Simulation summary

formula	space group	functional	remark	result	lab value
CsCl-type YRh	-	DFT (LDA)	-	unit-cell parameter a 3.351 Å	a = 3.41 Å (CsCl type, 298 K)
kieserite-type FeSO4·H2O	-	r²SCAN+U	-	isotropic modulus of rigidity 24.8 GPa; isotropic modulus of elasticity E 64.1 GPa; polycrystalline Poisson's ratio ν 0.293; single-crystal elastic constant C11 127 GPa; single-crystal elastic constant C12 59.2 GPa; single-crystal elastic constant C13 35.1 GPa	-
Tl4CdI6	P4/mnc	DFT-PBE	-	volume 40.6 Å3/atom	volume = 37.16 Å³/atom (293 K, diffraction)
pyrope (Mg3Al2Si3O12)	-	r²SCANh	-	volume 9.3 Å3/atom	volume = 9.36 Å³/atom (100 K, diffraction)
CsSbSe2	P21/c, no. 14	DFT-PBEsol	-	volume 34.6 Å3/atom	volume = 35.65 Å³/atom (diffraction)
A15 V3Sn	-	optB88-vdW	-	net spin moment 0.00 Bohr magnetons per atom	-
Rb2CuVS4	Fddd, no. 70	PBE0	-	enthalpy of formation -1.17 eV per atom	-
rutile SnO2	P42/mnm, no. 136	DFT (LDA)	of the electrons alone, at long wavelengths	index of refraction 2.13; refractive index anisotropy (Δn) 0.0783	refractive index = 2.04, size of the birefringence = 0.1 (cassiterite, single crystal, natural gem)
Mn2SiO4	Pnma	BEEF-vdW	-	volume 12.0 Å3/atom	volume = 11.62 Å³/atom (diffraction)
CuP2	P21/c, no. 14	DFT (LDA)	-	unit-cell parameter a 5.685 Å; length of lattice vector b 4.722 Å; length of lattice vector c 7.375 Å; β 112.67 °	a = 5.8, b = 4.806, c = 7.526 Å (X-ray diffraction, on the paper's own axes)
FeB-type MnB	-	DFT (r2SCAN)	-	unit-cell parameter a 5.487 Å; length of lattice vector b 2.958 Å; length of lattice vector c 4.109 Å	a = 5.58, b = 2.98, c = 4.15 Å (room-temperature XRD, on the paper's own axes)
brunogeierite (Fe2GeO4)	-	DFT (r2SCAN)	-	cohesive energy 5.03 eV per atom	-
zircon-type LuVO4	-	DFT-PBEsol	without LO-TO splitting	highest-frequency Γ mode without LO–TO splitting 906 cm⁻¹	highest zone-centre phonon = 901 cm⁻¹ (Raman)
EuIrGe3	I4mm	BEEF-vdW	-	volume 20.5 Å3/atom	-
α-CuN3	-	PBE+D3	-	enthalpy of formation 0.61 eV per atom	formation enthalpy = 66.7 kcal/mol (298 K)
SrMn2As2	P-3m1	revPBE+D3	-	μ_spin(Mn) 3.47 Bohr magnetons	ordered moment = 3.6 μB (trigonal CaAl2Si2-type, for Mn, neutron diffraction)
CoPt3	Pm-3m, no. 221	HSE06+D3	-	net spin moment 0.82 Bohr magnetons per atom	saturation moment per atom = 0.7 μB
ZnSc2S4	Fd-3m, no. 227	revPBE	-	volume 21.4 Å3/atom	-
wolframite-type MgWO4	P2/c, no. 13	DFT (r2SCAN)	of the electrons alone, at long wavelengths	index of refraction 2.02; refractive index anisotropy (Δn) 0.215	refractive index = 2.2027 (at 633 nm, greatest principal value, prism coupler)
3C-SiC	F-43m, no. 216	BEEF-vdW	-	isotropic modulus of rigidity 191 GPa; isotropic modulus of elasticity E 441 GPa; polycrystalline Poisson's ratio ν 0.153; single-crystal elastic constant C11 388 GPa; single-crystal elastic constant C12 124 GPa; single-crystal elastic constant C13 124 GPa	shear modulus = 192 GPa (zinc blende (3C, beta), quoted earlier experiment), Young's modulus = 440 GPa (polycrystal, CVD, over 99.99% dense), Poisson's ratio = 0.21 (CVD, 99.9995% pure), C11 = 390 GPa (cubic), C12 = 142 GPa (β, single crystal, 298 K)
NaYbP2S6	P-1	DFT (r2SCAN)	-	net spin moment 0.10 Bohr magnetons per atom	-
Magnéli phase V4O7	-	vdW-DF-cx	-	μ_spin(V) 1.23 Bohr magnetons	-
Sm4GaSbS9	Aea2, no. 41	optB88-vdW	-	enthalpy of formation -1.69 eV per atom	-
Ba2GdNbO6 double perovskite	I4/m, no. 87	r²SCANh	-	unit-cell parameter a 5.982 Å; length of lattice vector c 8.546 Å	a = 5.999, c = 8.52 Å (diffraction)